First-principles data

According to HSE06@PBE, GaAl₃O₆ [R3, No. 146] has a calculated band gap of 6.99 eV. Measurements on GaAl3O6 (alloy, R-3c) find a band gap of 7.88 eV (film, XPS energy-loss onset). At the DFT-PBE level, FeNi3B3 [Cc] (-0.8% biaxial strain in the (001) plane) shows a volume per atom of 8.5 Å3/atom. At the DFT (r2SCAN) level, Ag₃AsS₃ [R3c, No. 161] shows a m_h* (harmonic average over directions) of 0.548 m₀. According to PET-OMAD-S (machine-learned potential), Be2C [Fm-3m] (-0.75% uniaxial strain along [111]) has a total energy per atom referenced to zero strain of 0.520 meV atom⁻¹ and an axial stress under uniaxial loading (tensile positive) of -3.345 GPa. At the PBE+D3 level, Se [C2/m] (at 0.5 GPa) (remark: doubtful) shows a DOS within ~0.2 eV of E_F of 0.256 states/eV per atom. At the DFT-PBEsol level, GeSi₂O₆ [C2, No. 5] (under biaxial strain of -3% in the (001) plane) shows a longest Si bond length in the first coordination shell of 1.631 Å and a lattice strain perpendicular to the (001) planes of 1.091 %. At the DFT (r2SCAN) level, In₂GaAlP₄ [P4̄m2, No. 115] (under biaxial strain of +1% in the (001) plane) shows a CBM effective mass of 0.15 m₀. According to PET-MAD-S 1.6 (machine-learned potential), Pb₃HfTi₂S₉ [Cmmm, No. 65] has an E_form of -1.08 eV/atom. At the AM05 level, PdNi [P-6m2] (+1.5% biaxial strain in the (10-10) plane) shows a DOS within ~0.2 eV of E_F of 1.976 states/eV per atom, a mean Fermi velocity ⟨v_F⟩ of 2.054 10⁵ m/s, a spin polarization around the Fermi energy of -80.70 %, a maximum local spin moment of 0.816 μB, a total energy per atom referenced to zero strain of 5.159 meV atom⁻¹ and an average in-plane normal stress (+ tensile, − compressive) of 4.300 GPa. According to HSE06@PBE, KLiSb2F12 [R-3m] has a calculated minimum direct energy gap of 7.494 eV. At the DFT (r2SCAN) level, Cu₂O [Pn3̄m, No. 224] (remark: doubtful) shows a softest optical mode frequency at q = 0 (negative if unstable) of 71.44 cm^-1. According to PET-MAD-S 1.6 (machine-learned potential), W₂MoS₉ [Cmmm, No. 65] has a volume per atom of 27.3 Å3/atom. According to DFT-PBEsol, RhAuPb₄ [I422, No. 97] has a unit-cell parameter a of 6.957 Å, a length of lattice vector c of 5.788 Å, a density of 13.38 g/cm3 and a mean NN distance of 2.956 Å. At the r2SCAN+D3(BJ) level, Na₃V₆N₁₁ [P4bm, No. 100] (-1% uniaxial deformation along [100]) shows a m_h* (harmonic average over directions) of 1.615 m₀, a total energy per atom referenced to zero strain of 0.295 meV atom⁻¹ and an axial stress under uniaxial loading (tensile positive) of -0.698 GPa. According to DFT-PBE, Co₂Fe₃ [C2/m, No. 12] has an E_form of -0.02 eV/atom. According to DFT (r2SCAN), MnFe₂Co [Pmmm, No. 47] (remark: doubtful: it includes the strain energy of another functional's geometry) has an E_form of 0.15 eV/atom. According to PET-OMAD-S (machine-learned potential), Ba3W2O9 [R-3c] (+0.75% shear strain between [1-100] and [0001]) has a total energy per atom referenced to zero strain of 0.030 meV atom⁻¹ and a shear stress component of 0.092 GPa. According to MACE-MPA-0+D3(BJ) (machine-learned potential), Cs₂Sn₂Br₃I₃ [Pmmm, No. 47] (under biaxial strain of -1.5% in the (001) plane) has a volume per atom of 42.2 Å3/atom. At the DFT-PBEsol level, NaSrIn3P4 [P-43m] shows an elastic tensor component C44 of 8.99 GPa, a ν_H of 0.390, a longitudinal sound velocity v_l (polycrystalline) of 4.044 km/s, a S-wave velocity of the polycrystalline material of 1.716 km/s and an elastic Debye temperature θ_D of 191.9 K. According to DFT-PBE, AgAlTe₂ [R3̄m, No. 166] has an E_form of -0.21 eV/atom. At the DFT (LDA) level, ScTiN₂ [Pmmn, No. 59] (-1% uniaxial deformation along [010]) shows a calculated band gap of 0.00 eV. At the DFT-PBE level, Nb3W3C2N4 [Cm] shows a calculated band gap of 0.00 eV. At the GLLB-SC level, BaSnHf₂O₆ [Pmm2, No. 25] (under biaxial strain of +0.8% in the (001) plane) (remark: doubtful) shows a m_h* (harmonic average over directions) of 2.147 m₀. At the DFT-PBE level, LiSrLaTi₃O₉ [P3m1, No. 156] shows a calculated band gap of 2.19 eV. At the DFT-PBE level, a 2D sheet of Hf₂Te₃Se shows a vacuum work function of 4.77 eV. According to DFT-PBEsol, Ru₂PtNi [C2/m, No. 12] has a DOS within ~0.2 eV of E_F of 1.490 states/eV per atom and a mean Fermi velocity ⟨v_F⟩ of 2.991 10⁵ m/s. According to rev-vdW-DF2, Ge₂NF [Aem2, No. 39] (at 3 GPa) has a unit-cell parameter a of 7.642 Å, a b-axis lattice constant of 5.391 Å, a length of lattice vector c of 5.477 Å, a density of 5.248 g/cm3, a mean NN distance of 2.000 Å and a shortest Ge–neighbor distance in the first coordination shell of 1.951 Å. According to DFT-PBEsol, TiNbGe₂Si₂ [C2, No. 5] (-0.5% uniaxial deformation along [100]) has a volume per atom of 14.8 Å3/atom. According to GW (G₀W₀@PBEsol), HfZrO₄ [Cmmm, No. 65] (+3% strain along [001], no Poisson relaxation) has a calculated band gap of 5.13 eV. At the DFT-PBEsol level, Sn₃Ge₄Si₃ [R3m, No. 160] (shear strain of +3.6% between the [11̄00] and [0001] directions) shows a total energy per atom referenced to zero strain of 3.524 meV atom⁻¹ and a shear stress component of 1.236 GPa. According to SevenNet-0 (machine-learned potential), Cu₃CdNiSe₄ [P4̄3m, No. 215] has an E_form of -0.17 eV/atom. At the DFT-PBE level, K₂Na₂PBr [P4mm, No. 99] shows an elastic tensor component C33 of 20.51 GPa, an elastic tensor component C44 of 6.14 GPa, a ν_H of 0.289, a longitudinal sound velocity v_l (polycrystalline) of 3.479 km/s, a S-wave velocity of the polycrystalline material of 1.896 km/s and an elastic Debye temperature θ_D of 199.0 K.